{"formula": "tetragonal Ce2RhIn8", "sg": "No. 123", "xc": "r2SCAN", "d(log moment)/d(log volume)": 0.55, "bulk modulus −V(∂P/∂V) [GPa]": 66.3, "experimental value": "bulk modulus = 71.4 GPa (tetragonal Ho2CoGa8 type, powder, 295 K, high-pressure x-ray diffraction)"}
{"formula": "MgAl6O10", "sg": "Cm", "xc": "r2SCAN", "second-order elastic constant C11 [GPa]": 387, "second-order elastic constant C12 [GPa]": 131, "second-order elastic constant C13 [GPa]": 97.8, "second-order elastic constant C22 [GPa]": 405, "second-order elastic constant C23 [GPa]": 99.8, "second-order elastic constant C33 [GPa]": 395}
{"formula": "orthorhombic CsNiGaF6", "sg": "No. 74", "xc": "r2SCAN+U", "magnetic moment per atom [Bohr magnetons per atom]": 0.00}
{"formula": "monoclinic Ta2PtTe6", "sg": "No. 12", "xc": "r2SCAN+rVV10", "Fermi-level DOS including spin-orbit effects [per eV per atom]": 0.48}
{"formula": "Ba6Sr2Au", "sg": "Fm-3m", "xc": "r2SCAN", "number of electrons outside the atoms per formula unit": 0.14}
{"formula": "orthorhombic Rb2LiCuH4", "sg": "No. 70", "xc": "r2SCAN", "ΔH_f [eV per atom]": -0.28}
{"formula": "cubic Ba3Fe2O5Br2", "sg": "No. 199", "xc": "r2SCAN+U", "avg. Bader charge (Ba) [e]": 1.58, "avg. Bader charge (Fe) [e]": 1.75, "avg. Bader charge (O) [e]": -1.34, "avg. Bader charge (Br) [e]": -0.79}
{"formula": "triclinic C18H20Cd2N10O12", "sg": "No. 2", "xc": "r2SCAN+rVV10", "bulk modulus [GPa]": 29}